Calculated properties

| crystal | symmetry | system | functional | remark | result | measured |
|---|---|---|---|---|---|---|
| Nb3ZrN4 | P-6m2 | constrained to the Hf3ZrN4 lattice | GGA-PBEsol | - | density of states within about 0.2 eV of the Fermi level 0.348 states/eV per atom | - |
| BaLi | Pm-3m | - | DFT-LDA | - | density of states within about 0.2 eV of the Fermi level 1.336 states/eV per atom; mean Fermi velocity 3.945 10⁵ m/s | - |
| TiTaGe2 | R-3m | - | GGA-PBEsol | - | density of states within about 0.2 eV of the Fermi level 0.590 states/eV per atom; mean Fermi velocity 4.086 10⁵ m/s; shear modulus (Hill average) 52.67 GPa; Young's modulus (Hill average) 140.4 GPa; elastic constant C11 210.8 GPa; elastic constant C12 83.64 GPa | - |
| HgGaO2 | P63/mmc | - | GGA-PBEsol | - | density of states within about 0.2 eV of the Fermi level 0.446 states/eV per atom; shear modulus (Hill average) 41.02 GPa; Young's modulus (Hill average) 111.3 GPa; elastic constant C11 223.3 GPa; elastic constant C12 90.75 GPa; elastic constant C13 59.79 GPa | - |
| AgCuRu | P3m1 | constrained to the AgCuAl lattice | optB88-vdW | - | density of states within about 0.2 eV of the Fermi level 1.120 states/eV per atom; mean Fermi velocity 3.484 10⁵ m/s | - |
| Ge2SiC | P-4m2 | ε_biax = -1.5% in the (001) plane | GFN1-xTB (tight binding) | - | density of states within about 0.2 eV of the Fermi level 0.105 states/eV per atom; energy relative to the unstrained cell 4.240 meV/atom; mean in-plane stress, positive in tension -2.516 GPa | - |
| Mo2RuCu | P4mm | - | GGA-PBEsol | - | density of states within about 0.2 eV of the Fermi level 1.005 states/eV per atom; mean Fermi velocity 2.567 10⁵ m/s | - |
| bcc Ta | - | ε_biax = -1.5% in the (001) plane | GGA-PBE | - | density of states within about 0.2 eV of the Fermi level 1.341 states/eV per atom; mean Fermi velocity 5.900 10⁵ m/s; Drude plasma energy (mean over directions) 8.806 eV; Drude plasma energy (in the basal plane) 8.913 eV; Drude plasma energy (along c) 8.588 eV; resistivity times mean free path, ρλ (mean over directions) 4.257 10⁻¹⁶ Ω m² | unstrained Ta (Im-3m): plasma energy = 6.2 eV, plasma energy = 7.2 eV (295 K, Drude fit) |
| Heusler ScPd2Sn | Fm-3m | - | DFT-LDA | - | density of states within about 0.2 eV of the Fermi level 0.481 states/eV per atom; mean Fermi velocity 4.911 10⁵ m/s | - |
| ZrTiC | R3m | - | GGA-PBE | - | density of states within about 0.2 eV of the Fermi level 0.569 states/eV per atom; mean Fermi velocity 3.162 10⁵ m/s | - |
| NbIn | I41/amd | - | GGA-PBEsol | - | density of states within about 0.2 eV of the Fermi level 0.608 states/eV per atom; mean Fermi velocity 3.230 10⁵ m/s; Drude plasma energy (mean over directions) 3.054 eV; Drude plasma energy (in the basal plane) 2.511 eV; Drude plasma energy (along c) 3.920 eV; resistivity times mean free path, ρλ (mean over directions) 20.05 10⁻¹⁶ Ω m² | - |
| Nb3Sb | Pm-3n | - | revPBE | doubtful | density of states within about 0.2 eV of the Fermi level 0.484 states/eV per atom | - |